Calculated properties

We ran LAK on L21 MnFe2Si and found that its DOS near EF (about ±0.2 eV) is 0.918 states/eV per atom, its average vF is 2.922 10⁵ m/s, its spin polarization near EF is -24.69 % and its maximum local spin moment is 2.350 μB.
We ran PET-MAD-S 1.6 (machine-learned potential) on ZrHfO4 (P2/c) (on the lattice of ZrTiO4) and found that its wavenumber of the lowest-lying optical phonon at the Brillouin zone centre (negative if imaginary) is -111.8 1/cm.
When Fe3Pt2Co3 (P-4m2) is calculated with PBE, the DOS near EF (about ±0.2 eV) is 0.978 states/eV per atom, the spin polarization near EF is -60.66 % and the maximum local spin moment is 2.793 μB.
When wurtzite HgSe (P63mc) (on the lattice of CdSe) is calculated with PBEsol, the calculated band gap is 0.00 eV. When unstrained HgSe (F-43m) is measured, the band gap is 0.0 eV (zero-gap material).
When GeSiN2O (Cm) (-1.5% strain applied along the [010] axis) is calculated with PET-OMAD-S+D3(BJ) (machine-learned potential), the V/N is 12.4 Å^3/atom.
We ran PBEsol on SnWO5 (Pm) (biaxially strained by +1.5% in the (001) plane, cell otherwise fixed) (remark: doubtful) and found that its hole effective mass (harmonic mean over directions) is 2.117 m₀ and its strain-induced change in total energy is 7.203 meV/atom.
When ordered In0.2Al0.8Sb (R3m) is calculated with PBEsol (remark: doubtful), the ⟨ε∞⟩ is 13.33 and the direction-averaged n(0) is 3.651.
We ran MEAM (force field) on MnFe2CoNi8 (Pmm2) (-1.2% strain applied along the [010] axis) and found that its strain-induced change in total energy is 0.872 meV/atom and its longitudinal stress in uniaxial tension (+) or compression (−) is -2.061 GPa.
We ran PBE on hexagonal-diamond germanium (P6_3/mmc) (shear strain of +4.5% between the [1-100] and [0001] directions) and found that its strain-induced change in total energy is 5.417 meV/atom and its σ_shear is 1.611 GPa.
When LiFePO4 (LFP) (I-4) (ferromagnetic (101) planes stacked antiferromagnetically) is calculated with PBE, the magnetic moment is 0.00 μB per atom. In experiments on LiFePO4 (orthorhombic olivine, Pnma), the saturation moment per atom is 0.6286 μB (single crystal, in a saturating field, 5 K, pulsed-field magnetization).
We ran LDA on ordered Sn0.25Si0.25Ge0.5 (R3m) (+3% (0001) biaxial strain) and found that its V/N is 24.9 Å^3/atom.
We ran PBE+U on Sr3YNiO6 (R-3c) and found that its formation energy is -2.85 eV per atom.
We ran PBEsol on NaLiTaNbO6 (R3) and found that its a is 5.344 Å, its cell length c is 13.76 Å, its theoretical density is 5.851 g/cm^3, its average nearest-neighbor distance ⟨dNN⟩ is 1.974 Å, its shortest Li–neighbor distance in the first coordination shell is 2.191 Å and its maximum first-shell bond length around lithium is 2.235 Å.
When MnFe (P-6m2) is calculated with MEAM (force field), the V/N is 12.0 Å^3/atom.
We ran PBE on Sc2GaAlO6 (Cm) (remark: doubtful) and found that its hole effective mass (harmonic mean over directions) is 1.813 m₀.
We ran PET-MAD-S 1.6 (machine-learned potential) on 2H-zinc selenide (+1% (0001) biaxial strain) and found that its wavenumber of the lowest-lying optical phonon at the Brillouin zone centre (negative if imaginary) is 54.71 1/cm.